First-principles data

formula, space group, case, experimental value, method, remark, result
VSe2, -, atomically thin sheet, -, DFT-PBE, doubtful, magnetic moment per atom 0.2 μB per atom
PbSnSe3, No. 160, -, -, DFT (LDA), without LO-TO splitting, highest-frequency Γ mode without LO–TO splitting 213 cm-1
W2Se3S, -, atomically thin sheet, -, DFT-PBEsol, -, directional harmonic mean hole mass ⟨1/m_h*⟩⁻¹ 0.447 mₑ
Pb3ZrPtS7, No. 107, -, -, DFT-PBEsol, -, cell parameter a 4.680 Å; c-axis lattice parameter 25.58 Å; crystal density 6.712 g cm⁻³; avg. NN distance r_NN 2.495 Å
GeSi3, No. 160, "(0001) biaxial strain, ε = +3%", -, DFT-PBEsol, -, theoretical E_g 0.4 eV
wurtzite ZnO, P63mc, -, "volume 11.90 Å³/atom (293 K, diffraction)", revPBE+D3(BJ), -, average volume per atom 12 Å³ per atom
K2CuBiBr6, No. 225, at 4 GPa, -, GLLB-SC, -, directional harmonic mean hole mass ⟨1/m_h*⟩⁻¹ 0.379 mₑ
RbMg4ScAs4, No. 10, "(001) biaxial strain, ε = +2%", -, DFT-PBEsol, -, directional harmonic mean hole mass ⟨1/m_h*⟩⁻¹ 0.219 mₑ; strain energy 5.454 meV per atom; average in-plane stress (tensile positive) 1.846 GPa
vacancy-ordered double perovskite Cs2SnCl6, No. 225, "(001) biaxial strain, ε = -1%", "unstrained Cs2SnCl6 (Fm-3m): optical gap 4.53 eV (powder, diffuse reflectance)", HSE06@PBE, -, theoretical smallest direct gap 3.926 eV
InAl2BP4, No. 156, "ε_[0001] = +0.75%, uniaxial", -, GFN1-xTB (tight binding), without LO-TO splitting, highest-frequency Γ mode without LO–TO splitting 635 cm-1
Hf3CN2, No. 164, -, -, PET-OMAD-S (machine-learned potential), -, average volume per atom 12 Å³ per atom
ZrPtSi2, No. 31, -, -, rVV10, -, average volume per atom 16 Å³ per atom
Hf3TiSe8, Pmm2, -, -, HSE06+D3(BJ), -, theoretical smallest direct gap 1.296 eV
Zr5TaC4, No. 156, -, -, r2SCAN+rVV10, -, average volume per atom 15 Å³ per atom
InN, F-43m, +1% biaxial strain in the (111) plane, "InN (F-43m): highest zone-centre phonon 457 cm⁻¹ (film, Raman scattering)", GFN1-xTB (tight binding), without LO-TO splitting, highest-frequency Γ mode without LO–TO splitting 421 cm-1
wurtzite ZnS, P63mc, -, bulk modulus 80 GPa (energy-dispersive x-ray diffraction in a diamond anvil cell), DFT-PBEsol, -, bulk modulus 79 GPa
InAlSb2, No. 156, "(0001) biaxial strain, ε = -0.5%", -, DFT-HSE06, -, theoretical E_g 1.0 eV
Ta2O5, Cmmm, -2% biaxial strain in the (100) plane, -, RPBE, -, strain energy 17.70 meV per atom; average in-plane stress (tensile positive) -9.951 GPa
Ni, No. 225, magnetic ordering: ferromagnetic, Ni (Fm-3m): saturation moment per atom 0.6 μB (bulk), DFT-PBEsol, -, magnetic moment per atom 0.6 μB per atom
GeSi2O6, No. 21, -, -, HSE06@PBE, -, theoretical E_g 6.4 eV
Pb2HfTiO6, No. 99, -, -, DFT-PBEsol, -, θ_D from elastic constants 333.3 K
In2Ga3AlN6, No. 8, "(001) biaxial strain, ε = -3%", -, HSE06@PBE, -, theoretical smallest direct gap 2.171 eV
Bi2O2Se, No. 139, -, -, HSE06@PBE, -, theoretical E_g 1.2 eV
Hf3ZrO8, P-4m2, +2% biaxial strain in the (110) plane, -, PET-OMAD-S (machine-learned potential), -, average volume per atom 11 Å³ per atom